We ran rVV10 on a sheet of GeO (Pca21) (2 layers) and found that its valence band maximum below the vacuum level is 5.32 eV.
We ran HSE06 hybrid DFT on neutral Zn on the Hg site (ZnHg) (site 1 of 3) in CdHg₃ZnSe₅ (Imm2) (30-atom supercell, elemental reference states) (remark: doubtful: it includes the strain energy of another functional's geometry) and found that its energy of formation is -1.08 eV.
We ran DFT-LDA on MgZn₂O₃(112̄0) (P3̄m1) (9.0 Å thick) and found that its electron affinity is 4.63 eV.
When chalcopyrite CuInS2 (I-42d) is calculated with r²SCAN+D3(BJ)-ATM, the calculated max. energy gap near EF is 0.392 eV and the calculated energy gap between occupied and unoccupied states is 0.392 eV. Experiment gives it a band gap of 1.5 eV (optical absorption and thermoreflectance).
We ran PET-MAD-S 1.6+D3(BJ) (machine-learned potential) on Ga substituting for Sb in tetradymite-type Sb2SeTe2 (R-3m) (1 in 14) and found that its ΔE_sub is -0.25 eV.
We ran DFT-LDA on the (100) surface of VSiSb (P4/nmm) (3.5 Å film) (remark: doubtful: the run may have ended in a false, metastable or unconverged electronic or spin state) and found that its work function φ is 4.59 eV.
We ran DFT-LDA on a slab cut parallel to the (111) plane of CoPt₃ (thickness: approx. 11 Å) and found that its average DOS within approximately ±0.2 eV of the Fermi level is 1.530 states/eV per atom, its spin polarization P close to the Fermi level is -42.16 % and its maximum site-projected spin moment is 1.906 μ_B.
We ran BLYP on MgLa₃Y₂ (P4/mmm) and found that its average DOS within approximately ±0.2 eV of the Fermi level is 1.378 states/eV per atom.
We ran PBEsol+SOC on Al substituting for Mo in scheelite-type SrMoO4 (I41/a) (1 in 4) and found that its total spin magnetic moment of the cell is 2.999 μ_B, its maximum site-projected spin moment is 0.557 μ_B and its largest orbital moment magnitude on any atom is 0.004 μ_B.
We ran MS-B86bl on LiInSe2 (I41/amd) and found that its heat of formation is -0.75 eV per atom.
We ran rVV10 on a substitutional Ta impurity at the Mo site (Ta_Mo) (next to 4 S and 2 Se) in MoVS₃Se (P1) (site fraction 1/4) and found that its ΔE_sub is -0.45 eV.
When a substitutional Ge impurity at the Ga site (GeGa) (site 3 of 3) in ScRh₆Ga₅ (C2/m) (site fraction 1/15) is calculated with HSE06 hybrid DFT, the average DOS within approximately ±0.4 eV of the Fermi level is 0.294 states/eV per atom.
When a neutral Ag vacancy (VAg) in Au₅AgGa (P4/mmm) (28-atom supercell) is calculated with HSE06 hybrid DFT, the average DOS within approximately ±0.4 eV of the Fermi level is 0.265 states/eV per atom.
We ran r²SCAN+D3(BJ)-ATM+SOC on PtAg₃(311) (Pm3̄m) (7.3 Å thick) and found that its work function φ is 4.58 eV.
When SrPd₄In₆ (I4̄2m) is calculated with PET-OMat-S (machine-learned potential), the heat of formation is -0.51 eV per atom.
When BaGaAl (P6̄m2) is calculated with vdW-DF-C09 (remark: doubtful: it includes the strain energy of another functional's geometry), the heat of formation is -0.44 eV per atom.
We ran vdW-DF-cx on Zr₃Fe₂Rh (P4/mmm) (remark: doubtful: it includes the strain energy of another functional's geometry) and found that its heat of formation is -0.42 eV per atom.
We ran rVV10 on a 2D form of Ta₂Te₃ (C2/m) (1-layer slab) and found that its heat of formation is -0.16 eV per atom.
When SrLaPd₂As₂ (P3̄m1) is calculated with SevenNet-0 (machine-learned potential), the second-order elastic constant C44 is 19.04 GPa, the νH is 0.361, the polycrystalline longitudinal elastic wave velocity vl is 3.746 km s⁻¹, the speed of sound (shear waves, polycrystal) is 1.745 km s⁻¹ and the elastic Debye temperature θD is 204.5 K.
When a neutral La vacancy (VLa) in BaLaBi (I4/mmm) (30-atom supercell, elemental reference states) is calculated with r²SCAN+SOC (remark: doubtful: it includes the strain energy of another functional's geometry), the energy of formation is 0.66 eV.
When barium substituting for thorium in B4Rh4Th (No. 137) (1 in 4) is calculated with HSE06 hybrid DFT, the ΔE_sub is 3.38 eV.
When a neutral Mo-on-W antisite in WMo3 (Pm-3n) (32-atom cell, W-rich) is calculated with HSE06 hybrid DFT (remark: doubtful: it includes the strain energy of another functional's geometry), the energy of formation is -0.11 eV.
We ran HSE06 hybrid DFT on a substitutional Ga impurity at the Au site (GaAu) (next to 8 Au and 6 Mg) in Mg₂Au₄Sn (C2/m) (site fraction 1/24) and found that its average DOS within approximately ±0.4 eV of the Fermi level is 0.226 states/eV per atom.
When BaPdZn₂(001) (Cmcm) (7.6 Å thick) is calculated with r²SCAN+SOC, the work function φ is 3.46 eV.
We ran HISS on the (100) surface of Ga2O3 (Pbcn) (11.0 Å film) and found that its valence band maximum below the vacuum level is 8.14 eV.
We ran vdW-DF-C09 on a neutral Ti interstitial in Ti5Co3 (P63/mcm) (32-atom cell) and found that its average DOS within approximately ±0.4 eV of the Fermi level is 0.992 states/eV per atom.
We ran r2SCAN meta-GGA on a neutral Sb vacancy (VSb) (site 4 of 4) in Al₆NAsSb₄ (C2) (36-atom supercell, elemental reference states) and found that its energy of formation is 2.66 eV.
When the (100) surface of In2Ga2S5Se (C2) (13.9 Å film) is calculated with HSE06 hybrid DFT (remark: doubtful: the cells may differ in a second way, such as a distortion that only some of them made, so their differences needn't come from the stated change), the valence band maximum below the vacuum level is 6.81 eV.
We ran HSE06 hybrid DFT on Rh₇Pt₅ (C2/m) and found that its average DOS within approximately ±0.4 eV of the Fermi level is 1.099 states/eV per atom.
When a 2D form of TiNiSnS₃ (P2₁/m) (1-layer slab) is calculated with DFT-LDA (remark: doubtful: it includes the strain energy of another functional's geometry), the heat of formation is -0.84 eV per atom.
We ran PBEsol+SOC on Mg₄VO₅(001) (I4/m) (4.2 Å thick) (remark: not the ground state) and found that its work function φ is 1.98 eV.
We ran HSE12s on a neutral La vacancy in La2FePdO6 (R-3) (30-atom cell) (remark: not the ground state) and found that its total spin magnetic moment of the cell is 15 μ_B and its maximum site-projected spin moment is 4.212 μ_B.